crystal	symmetry	experimental value	functional	remark	result
C1 Cr1 N2 V2	I4/mmm	-	GGA-PBEsol	not the ground state	theoretical density 6.321 g/cm^3; avg. NN distance rNN 1.981 Å; cell parameter a 2.873 Å; c-axis lattice parameter 12.34 Å; average V-site bond length (6 nearest neighbors) 2.043 Å
Cu1 Pd5	Cmmm	-	LDA	-	electronic density of states near the Fermi level (within about 0.2 eV) 1.418 states/eV per atom
Ir1 Ru1 Sr1	Imma	-	GGA-PBEsol	without LO-TO splitting	highest phonon wavenumber at q = 0 (without LO–TO splitting) 217 1/cm
ordered MoS1.75Te0.25	P3m1	-	HSE	-	calculated minimum direct band gap 0.963 eV
chalcopyrite LiInS2	-	LiInS2 (Pna21): volume 22.43 Å³/atom (diffraction)	PET-OMat-S (machine-learned potential)	-	V/N 23.3 A^3/atom
Mg1 Pb1 Sn2 Te4	P2/m	-	GAM	-	V/N 34.9 A^3/atom
Ag1 Cu4 Ni1 Sn2	Pm	-	r²SCAN	-	V/N 14.6 A^3/atom
Ba1 Ge1 Pd3	I4mm	-	PET-MAD-S 1.6 (machine-learned potential)	-	bulk modulus B0 90 GPa